Compound	Symmetry	System	Functional	Result	measured
tetragonal MoO2 (molybdenum dioxide)	I41md	-	GGA-PBE	density 6.295 g cm⁻³; mean nearest-neighbor separation 1.981 angstrom; a 6.966 angstrom; cell parameter along the c axis 5.565 angstrom; avg. NN distance at the Mo site (6 neighbors) 2.027 angstrom	MoO2 (P21/c): density 6.47 g/cm³ (given as specific gravity)
rutile TiO2	P42/mnm	+1.2% biaxial strain in the (001) plane	GGA-PBEsol	mean atomic volume 11 Å³ per atom	unstrained TiO2 (P42/mnm): volume 10.39 Å³/atom (diffraction)
monoclinic TiNbVSi6 (titanium niobium vanadium silicide)	P2	-	rev-vdW-DF2	formation energy from the elements -0.5 eV atom⁻¹	-
hexagonal PbHgSSe	P63mc	-	rev-vdW-DF2	reciprocal of the direction-averaged inverse hole effective mass 1.525 m_e	-
rhombohedral SnSiC2	R3m	-	GGA-PBEsol	K0 169 GPa	-
rhombohedral CrAl3O6 (chromium aluminum oxide)	R3	at 6 GPa	GGA-PBE	largest local magnetic moment (spin contribution) 2.364 μ_B	-
trigonal RePt3SSe7	P3m1	-	LDA	formation energy from the elements -0.3 eV atom⁻¹	-
trigonal InGa3Se2S2	P3m1	+2.4% biaxial strain in the (0001) plane	PBE+D3(BJ)	E_strained − E_unstrained 8.470 meV atom⁻¹; half-trace of the in-plane stress tensor (compression negative) 2.348 GPa	-
tetragonal In2GaAs3 (indium gallium arsenide)	I-4m2	-	MACE-MPA-0 (machine-learned potential)	mean atomic volume 28 Å³ per atom	-
Si5C3Ge2	Imm2	+3% uniaxial strain along [001], other dimensions held	PET-MAD-S 1.6 (machine-learned potential)	E_strained − E_unstrained 9.745 meV atom⁻¹; applied uniaxial stress (σ > 0 for tension) 7.504 GPa	-
BC8 silicon	-	at 4.5 GPa	GGA-PBE	a 6.550 angstrom; density 2.656 g cm⁻³; mean nearest-neighbor separation 2.336 angstrom; shortest bond length from Si to its first coordination sphere 2.336 angstrom; largest Si–ligand distance in the first coordination shell 2.351 angstrom; volumetric strain -4.979 %	Si (Ia-3) at ambient pressure: a = 6.636 Å (diffraction); Si (Si-III (gamma), cubic, Ia-3): density 2.559 g/cm³ (metastable, after pressure release)
tetragonal Sr2ZrSnO6 (strontium zirconium tin oxide)	I4/m	-	vdW-DF	formation energy from the elements -3.0 eV atom⁻¹	-